CsSCN (Pnma): calculated and measured properties

Bulk modulus. Calculations give 7.79 GPa with PBEsol, Reuss's bound at 300 K, on the crystal relaxed again in that, 13.6 GPa with r²SCAN0, 16.3 GPa with optB88-vdW, 12.8 GPa with vdW-DF-cx, 12.9 GPa with HSEsol, 15.1 GPa with vdW-DF2, 16.5 GPa with r²SCAN+rVV10, 15.4 GPa with optB86b-vdW, 12.7 GPa with PBEsol, 12.1 GPa with MS2, 19.4 GPa with LDA, 14.3 GPa with SCAN, 8.72 GPa with PET-MAD, Reuss's bound at 300 K, on a structure that the potential relaxed and DFT didn't and 13.3 GPa with r2SCAN. Measurements give 13.2 GPa (adiabatic).

Density. Calculations give 3.096 g/cm³ with PBEsol, 2.97 g/cm³ with r2SCAN and 3.12 g/cm³ with r²SCAN+rVV10. In the lab it is 2.98 g/cm³ (orthorhombic).

Debye temperature. Calculations give 144 K with vdW-DF2, 146 K with LDA, 142 K with SCAN, 124 K with PBEsol, 149 K with rVV10, 141 K with r2SCAN, 144 K with r²SCAN0, 152 K with r²SCAN+rVV10, 138 K with vdW-DF-cx, 143 K with HSE06+D3, 149 K with optB88-vdW, 125 K with BEEF-vdW, 131 K with HSEsol and 148 K with vdW-DF3-opt2. In the lab it is 132 K (from elastic constants, from room-temperature ultrasonic elastic constants).

Volume. Calculations give 25.94 Å³/atom with r²SCAN+D3, 28 Å³/atom with PBE0, 25.44 Å³/atom with r²SCAN+rVV10, 26.7 Å³/atom with r2SCAN, 25.59 Å³/atom with optB86b-vdW, 23.39 Å³/atom with LDA, 27.95 Å³/atom with revTPSS, 25.81 Å³/atom with HSEsol, 28.16 Å³/atom with SevenNet-0 (machine-learned potential), 29.44 Å³/atom with BEEF-vdW, 25.61 Å³/atom with PBEsol, 23.99 Å³/atom with PET-OMAD-S+D3(BJ) (machine-learned potential), 28.66 Å³/atom with PBE and 28.1 Å³/atom with HSE06. Measurements give 26.31 Å³/atom (diffraction).

Formation energy. Calculations give -0.455 eV/atom with PBE, -0.46 eV/atom with HSEsol, -0.558 eV/atom with r²SCANh, -0.475 eV/atom with MS2, -0.464 eV/atom with HSE06, -0.563 eV/atom with r2SCAN, -0.536 eV/atom with optB86b-vdW, -0.538 eV/atom with MACE-MPA-0 (machine-learned potential), -0.484 eV/atom with revTPSS, -0.474 eV/atom with PBE0, -0.517 eV/atom with rev-vdW-DF2, -0.491 eV/atom with LDA, -0.551 eV/atom with r²SCAN0 and -0.47 eV/atom with PBEsol. In the lab it is -50 kcal/mol, or -0.542 eV/atom (formation enthalpy, 298 K, thiocyanate).